Computed values

- Cd2SiO4 [Fddd]: DFT-HSE06 ΔHf -1.92 eV/atom
- 12H-CdI2 [P-3m1, no. 164], free-standing 2D crystal, N = 2 layers: N12 electron affinity 3.67 eV
- MoVS4, Cl substituting for S (next to 2 Mo and 1 V) in a sheet, 1 in 24: DFT-HSE06 (remark: doubtful) work function 5.95 eV
- 1T-ZrSe2 [P-3m1, no. 164]: r2SCAN+D3(BJ) computed bandgap energy 0.60 eV; vs expt.: band gap = 1.1 eV (1T)
- CsRbLi2Br4 [Amm2, no. 38], S_Br center (site 2 of 3), 1 of 16 replaced: DFT-HSE06 computed widest band gap in the vicinity of the Fermi level 2.907 eV, computed energy gap between occupied and unoccupied states 2.098 eV, net spin magnetic moment per cell 1 μ_B, largest local magnetic moment (spin contribution) 0.677 μ_B
- SnGeSi2O8 [P2, no. 3], neutral V_Si center (site 1 of 2), pure-element reservoirs, 24-atom supercell: LAK (remark: doubtful: it includes the strain energy of another functional's geometry) defect formation enthalpy ΔHf 14.16 eV
- (101) Y5AuCu4 surface [P4/mmm, no. 123], 10.2 Å thick film: DFT-r2SCAN average DOS within approximately ±0.2 eV of the Fermi level 0.595 states/eV per atom
- BaSrCdAs2 [Cmc21, no. 36], Te_As center (6-fold site), 1 of 12 replaced: DFT-r2SCAN unit cell dimension a 4.592 angstrom, lattice parameter b 17.85 angstrom, unit-cell edge length c 7.610 angstrom, ⟨dNN⟩ (dopant site, 6-fold coordination) 3.259 angstrom, relative change in volume per atom 1.763 %
- IrAgCu6 [P4/mmm], neutral Ag vacancy, 32-atom cell, from the pure elements: DFT-PBEsol defect formation enthalpy ΔHf 1.55 eV
- SrCo2GeP [I4mm], (100) surface, 7.5 Å film: HLE17 average DOS within approximately ±0.2 eV of the Fermi level 0.618 states/eV per atom
- TaNbC2 [P-3m1], O substituting for C (next to 4 Nb and 1 Ta), 25% O: rev-vdW-DF2 average DOS within approximately ±0.4 eV of the Fermi level 0.512 states/eV per atom
- CdAt2 [R-3m, no. 166], free-standing 2D crystal, N = 3 layers: LAK effective mass of electrons 0.15 m0
- (100) Fe2Co5Ge surface [Pbam, no. 55], 9.7 Å thick film: DFT-r2SCAN magnetic moment 1.80 μB per atom
- FeNiZn2 [P4mm, no. 99]: DFT-PBEsol average DOS within approximately ±0.4 eV of the Fermi level 0.558 states/eV per atom, spin polarisation in the vicinity of the Fermi level -15.76 %, largest local magnetic moment (spin contribution) 2.354 μ_B
- Na2LiRhH6 [Fm-3m], Mg substituting for Li, 1 in 4: DFT (LDA) (remark: doubtful) net spin magnetic moment per cell 0.436 μ_B, largest local magnetic moment (spin contribution) 0.057 μ_B
- TiTa3W2N6 [P3m1, no. 156], neutral V_W center (site 1 of 2), 48-atom simulation cell: DFT-r2SCAN average DOS within approximately ±0.4 eV of the Fermi level 0.227 states/eV per atom, spin polarisation in the vicinity of the Fermi level -27.21 %, net spin magnetic moment per cell 2.705 μ_B, largest local magnetic moment (spin contribution) 0.387 μ_B
- (11-20) Sc2Au4ZnGa surface [R-3m, no. 166], 4.6 Å thick film: HISS computed bandgap energy 0.00 eV
- (010) CuVO3 surface [Cm, no. 8], 11.0 Å thick film: DFT (LDA) electron affinity 5.00 eV
- YZrCu4Si4 [P4/mmm], Fe substituting for Cu, 6.25% Fe: DFT-HSE06 average DOS within approximately ±0.4 eV of the Fermi level 0.185 states/eV per atom, spin polarisation in the vicinity of the Fermi level -5.41 %, net spin magnetic moment per cell 1.912 μ_B, largest local magnetic moment (spin contribution) 2.300 μ_B
- Al3PAsSb [P1], neutral P vacancy (site 1 of 2), 48-atom cell: TPSS computed widest band gap in the vicinity of the Fermi level 0.242 eV, computed energy gap between occupied and unoccupied states 0.242 eV
- K2PbCr2O8 [R-3m, no. 166], neutral V_Cr center, pure-element reservoirs, 26-atom supercell: DFT (LDA) (remark: doubtful: it includes the strain energy of another functional's geometry) defect formation enthalpy ΔHf 10.83 eV
- Sr8In2P [P-1, no. 2], neutral V_Sr center (8-fold site), 33-atom simulation cell: DFT-r2SCAN largest displacement magnitude among host-lattice atoms 0.681 angstrom
- Cs3RbK2Bi2 [P3m1]: DFT-r2SCAN unit cell dimension a 6.345 angstrom, unit-cell edge length c 12.07 angstrom
- Ga3SiCN3 [Pm, no. 6], neutral N_Ga center (site 1 of 3), 32-atom simulation cell: DFT-HSE06 average displacement of first-nearest-neighbor atoms away from the defect site -0.046 angstrom, largest displacement magnitude among host-lattice atoms 0.380 angstrom
- Mn2Pt5Zn, (100)-oriented slab, thickness ≈ 8 Å, indexed as {110} in the underlying cubic cell, V substituted for the outermost Mn: BEEF-vdW average DOS within approximately ±0.2 eV of the Fermi level 0.673 states/eV per atom, spin polarisation in the vicinity of the Fermi level 28.12 %, largest local magnetic moment (spin contribution) 3.869 μ_B
- (100) CsAuClF2 surface [C2/m, no. 12], 9.4 Å thick film: r2SCAN+SOC E_vac − E_VBM 5.80 eV
- HgPbO3 [R-3]: DFT (LDA) (remark: doubtful: it includes the strain energy of another functional's geometry) ΔHf -0.88 eV/atom
- H6Cu3ZnO6Cl2 [P-3m1, no. 164], Cr_Cu center, 1 of 6 replaced: DFT-r2SCAN (remark: doubtful) largest local magnetic moment (spin contribution) 2.586 μ_B
- (001) Fe3Co2Ni7 surface [C2, no. 5], 18.1 Å thick film: DFT-PBEsol mean NN distance 2.434 angstrom, distance between the top and bottom atomic planes of the slab 16.05 angstrom, minimum interatomic distance 2.394 angstrom
- epsilon-InSe, free-standing 2D crystal, N = 3 layers: DFT (LDA) electron affinity 4.95 eV; vs expt.: InSe (layered, R3m): electron affinity = 4.45 eV (few layers)
- In4Ga3Sb7 [I-4m2], Ge substituting for Ga (site 2 of 2), 1 in 6: DFT-HSE06 (remark: doubtful: it includes the strain energy of another functional's geometry) substitution energy E_sub 1.22 eV
- (0001) Ta2Mo3 surface [R-3m, no. 166], 9.3 Å thick film: DFT-HSE06 (remark: doubtful: it includes the strain energy of another functional's geometry) surface energy 3.88 J m-2